Al2MgO4 spinel
functional: HSE06+D3
polycrystalline shear modulus G: 108 GPa
isotropic Young's modulus: 277 GPa
Poisson's ratio (polycrystalline average): 0.282
elastic stiffness constant C11: 293 GPa
elastic stiffness constant C12: 171 GPa
elastic stiffness constant C13: 171 GPa
measured: shear modulus = 108.5 GPa (cubic), Young's modulus = 271 GPa (cubic, polycrystal, 293 K), Poisson's ratio = 0.26 (spinel, polycrystal), C11 = 292.2 GPa (spinel, single crystal), C12 = 155.4 GPa (spinel, single crystal, MHz ultrasonics)

beryllium boride Be4B in No. 129
functional: vdW-DF-cx
polycrystalline shear modulus G: 146 GPa
isotropic Young's modulus: 320 GPa
Poisson's ratio (polycrystalline average): 0.0959
elastic stiffness constant C11: 355 GPa
elastic stiffness constant C12: -14.0 GPa
elastic stiffness constant C13: 51.1 GPa
measured: shear modulus = 135 GPa (ceramic, contains BeO and BeB2 impurities, some porosity), Poisson's ratio = 0.094 (ceramic, 1.5% voids)

β′-AgMg
functional: HSE06
polycrystalline shear modulus G: 29.9 GPa
isotropic Young's modulus: 77.6 GPa
Poisson's ratio (polycrystalline average): 0.297
elastic stiffness constant C11: 81.6 GPa
elastic stiffness constant C12: 54.9 GPa
elastic stiffness constant C13: 54.9 GPa
measured: C11 = 83.8 GPa (single crystal, 300 K, ultrasonic pulse-echo), C12 = 56.4 GPa (at 300 K, by ultrasonic pulse-echo, on a single crystal)

hexagonal B2Ti
functional: rVV10
polycrystalline shear modulus G: 252 GPa
isotropic Young's modulus: 567 GPa
Poisson's ratio (polycrystalline average): 0.124
elastic stiffness constant C11: 642 GPa
elastic stiffness constant C12: 68.8 GPa
elastic stiffness constant C13: 107 GPa
measured: shear modulus = 262.6 GPa (single crystal, 300 K, rectangular parallelepiped resonance), Young's modulus = 560 GPa (hexagonal), Poisson's ratio = 0.1144 (ceramic, hot pressed, 98.9% B2Ti, 1% void fraction), C11 = 690 GPa (hexagonal, single crystal, 298 K), C12 = 56.5 GPa (single crystal, 300 K, rectangular parallelepiped resonance), C13 = 95.25 GPa (single crystal, 300 K)

bismuthinite (Bi2S3) in Pnma
functional: OFR2
polycrystalline shear modulus G: 17.7 GPa
isotropic Young's modulus: 45.1 GPa
Poisson's ratio (polycrystalline average): 0.273
elastic stiffness constant C11: 36.9 GPa
elastic stiffness constant C12: 21.2 GPa
elastic stiffness constant C13: 16.7 GPa
measured: Young's modulus = 41.5 GPa

cyanospinel C4CdK2N4
functional: SCAN
polycrystalline shear modulus G: 3.26 GPa
isotropic Young's modulus: 9.22 GPa
Poisson's ratio (polycrystalline average): 0.412
elastic stiffness constant C11: 23.5 GPa
elastic stiffness constant C12: 14.6 GPa
elastic stiffness constant C13: 14.6 GPa

L12 Rh3Zr
functional: r2SCAN0
polycrystalline shear modulus G: 142 GPa
isotropic Young's modulus: 358 GPa
Poisson's ratio (polycrystalline average): 0.262
elastic stiffness constant C11: 392 GPa
elastic stiffness constant C12: 180 GPa
elastic stiffness constant C13: 180 GPa

Ni3Sn4 intermetallic in No. 12
functional: PBE0
polycrystalline shear modulus G: 55.4 GPa
isotropic Young's modulus: 144 GPa
Poisson's ratio (polycrystalline average): 0.296
elastic stiffness constant C11: 210 GPa
elastic stiffness constant C12: 82.9 GPa
elastic stiffness constant C13: 66.6 GPa
measured: shear modulus = 50 GPa (293 K, from Young's modulus and Poisson's ratio measured in compression), Young's modulus = 133.3 GPa (monoclinic), Poisson's ratio = 0.33 (monoclinic)

CCsNS in No. 62
functional: BEEF-vdW
polycrystalline shear modulus G: 3.81 GPa
isotropic Young's modulus: 10.2 GPa
Poisson's ratio (polycrystalline average): 0.338
elastic stiffness constant C11: 17.1 GPa
elastic stiffness constant C12: 5.7 GPa
elastic stiffness constant C13: 11.3 GPa

rock-salt EuO
functional: r2SCAN+D3
polycrystalline shear modulus G: 67.3 GPa
isotropic Young's modulus: 167 GPa
Poisson's ratio (polycrystalline average): 0.243
elastic stiffness constant C11: 228 GPa
elastic stiffness constant C12: 48.7 GPa
elastic stiffness constant C13: 48.7 GPa
measured: C11 = 192 GPa (single crystal, 78 K, ultrasonic velocities), C12 = 42.5 GPa (78 K)

HoMnO3 in P63cm
functional: PBE0
polycrystalline shear modulus G: 82.7 GPa
isotropic Young's modulus: 214 GPa
Poisson's ratio (polycrystalline average): 0.296
elastic stiffness constant C11: 242 GPa
elastic stiffness constant C12: 117 GPa
elastic stiffness constant C13: 134 GPa

Ba in No. 229
functional: rVV10
polycrystalline shear modulus G: 6.10 GPa
isotropic Young's modulus: 15.2 GPa
Poisson's ratio (polycrystalline average): 0.249
elastic stiffness constant C11: 13.3 GPa
elastic stiffness constant C12: 8.5 GPa
elastic stiffness constant C13: 8.5 GPa
measured: shear modulus = 4.86 GPa, Young's modulus = 12.4 GPa (BCC, 298 K), Poisson's ratio = 0.28 (A2, 298 K), C11 = 12.6 GPa (single crystal), C12 = 8 GPa (single crystal)

C15 Al2Y
functional: revPBE
polycrystalline shear modulus G: 59.3 GPa
isotropic Young's modulus: 142 GPa
Poisson's ratio (polycrystalline average): 0.194
elastic stiffness constant C11: 167 GPa
elastic stiffness constant C12: 32.4 GPa
elastic stiffness constant C13: 32.4 GPa
measured: C11 = 171 GPa

Mg2Pb in Fm-3m
functional: vdW-DF-cx
polycrystalline shear modulus G: 26.2 GPa
isotropic Young's modulus: 63.8 GPa
Poisson's ratio (polycrystalline average): 0.219
elastic stiffness constant C11: 67.2 GPa
elastic stiffness constant C12: 23.1 GPa
elastic stiffness constant C13: 23.1 GPa
measured: shear modulus = 28.4 GPa (Voigt average from measured stiffnesses), Young's modulus = 68.2 GPa, Poisson's ratio = 0.21, C11 = 71.7 GPa, C12 = 22.1 GPa

β-BFe
functional: r2SCAN
polycrystalline shear modulus G: 165 GPa
isotropic Young's modulus: 401 GPa
Poisson's ratio (polycrystalline average): 0.218
elastic stiffness constant C11: 360 GPa
elastic stiffness constant C12: 175 GPa
elastic stiffness constant C13: 124 GPa
measured: Young's modulus = 588.4 GPa (orthorhombic), Poisson's ratio = 0.15

rock-salt EuS in No. 225
functional: BLYP
polycrystalline shear modulus G: 35.3 GPa
isotropic Young's modulus: 84.0 GPa
Poisson's ratio (polycrystalline average): 0.191
elastic stiffness constant C11: 110 GPa
elastic stiffness constant C12: 12.8 GPa
elastic stiffness constant C13: 12.8 GPa
measured: C11 = 131 GPa (cubic, 77 K), C12 = 11 GPa (ultrasonic velocity)